First-principles data

formula, symmetry, case, experimental value, theory, remark, result
CTe₂, "Pbcn, No. 60", at p = 1.5 GPa, -, HSE06+D3, -, volume per atom 30.7 Å³ per atom
SnWSr₄O₈, "P4/mmm, No. 123", -, -, SCAN, -, formation energy per atom -2.69 eV per atom
3R-InCuO₂, -, "[0001], [112̄0] shear strain component = +2.25%", -, DFT-PBEsol, -, electron effective mass m* 0.50 mₑ
NiCo₂FeMn, "Fmm2, No. 42", biaxially strained by -2.4% in the (001) plane, -, SevenNet-0 (machine-learned potential), doubtful: it relaxed to a cell whose proportions differ from the given one's by over 8%, strain energy per atom 28.32 meV/atom; direction-averaged in-plane stress σip (positive for tension) -18.59 GPa
Al₂Au₅Y, "I4/mmm, No. 139", -, -, hybrid DFT (HSE06), doubtful: it includes the strain energy of another functional's geometry, formation energy per atom -0.48 eV per atom
VPt3, Pm-3m, -, volume = 14.59 Å³/atom (diffraction), DFT (r2SCAN), -, volume per atom 14.8 Å³ per atom
Ir3Co, I4/mmm, +1% uniaxial strain along [001], -, MACE-MPA-0 (machine-learned potential), -, volume per atom 13.7 Å³ per atom
As5P, -, "sheet, +0.75% biaxial strain in its plane", -, DFT (LDA), doubtful, conduction band minimum below the vacuum level 4.06 eV